Calculated properties

compound; space group; system; functional; remark; result; measured
Fe₅Ir₃; #166; -; Meep, on r2SCAN; -; "wire-grid extinction ratio at 365 nm 32.5 dB; wire-grid transmittance at 365 nm 68 %"; -
La2BiN; P4/nmm; -; r2SCAN+rVV10; -; magnetic moment 0.00 μB/atom; -
ZnInAlTe₄; #82; temperature: 300; Boltzmann equation in the hybrid HSE06; -; "mean lattice thermal conductivity at 300 K by the Boltzmann equation in HSE06 4.83 W/(m K); lattice thermal conductivity in its worst direction at 300 K by the Boltzmann equation in HSE06 4.49 W/(m K); ratio of the best direction's lattice thermal conductivity to the worst's at 300 K by the Boltzmann equation in HSE06 1.23; mean width of the phonons, as a share of their frequency, at 300 K by the Boltzmann equation in HSE06 0.94 %; share of the lattice thermal conductivity that is tunnelling between modes at 300 K by the Boltzmann equation in HSE06 0.91 %"; -
scheelite-type calcium molybdate; -; -; r²SCAN; without LO-TO splitting; highest zone-center phonon 895 cm-1; highest zone-centre phonon 880 cm⁻¹ (scheelite, powder, Raman)